Calculations on Ga2AlN3 in #156 with MACE-MPA-0 (machine-learned potential) yield a cell volume per atom of 11.3 Å³ per atom.
Calculations on LaLiSi3 in #107 with DFT (r2SCAN) (remark: without LO-TO splitting) yield a highest Γ-point phonon frequency of 474 1/cm.
With DFT (PBEsol), we obtain for NiOsAl2 in #123 a density of states within about 0.4 eV of the Fermi energy of 0.288 states/eV per atom, a Hill-averaged shear modulus G_H of 120.8 GPa, a modulus of elasticity (Hill average) of 304.8 GPa, a largest normal-mode wavenumber at the simulation cell's Brillouin-zone center of 417.3 1/cm, a Poisson's ratio (Voigt–Reuss–Hill average) of 0.262 and a polycrystalline longitudinal elastic wave velocity v_l of 6.145 km/s.
With PET-OMAD-S (machine-learned potential), we obtain for β-cristobalite-like carbon dioxide a C44 of 171.6 GPa, a Poisson's ratio (Voigt–Reuss–Hill average) of 0.162, a polycrystalline longitudinal elastic wave velocity v_l of 9.931 km/s, an isotropic aggregate V_S of 6.307 km/s and an elastic Debye temperature θ_D of 1050 K. In experiments on CO2 (Pa-3), the Poisson's ratio is 0.26 (80 K), the longitudinal speed of sound is 2.9 km/s (80 K, sound velocity measurement by Yamashita and Kato) and the transverse speed of sound is 1.65 km/s (80 K, sound velocity measurement by Yamashita and Kato). In experiments on CO2 (solid, Pa-3), the Debye temperature is 140 K (calorimetric, from low-temperature heat capacity).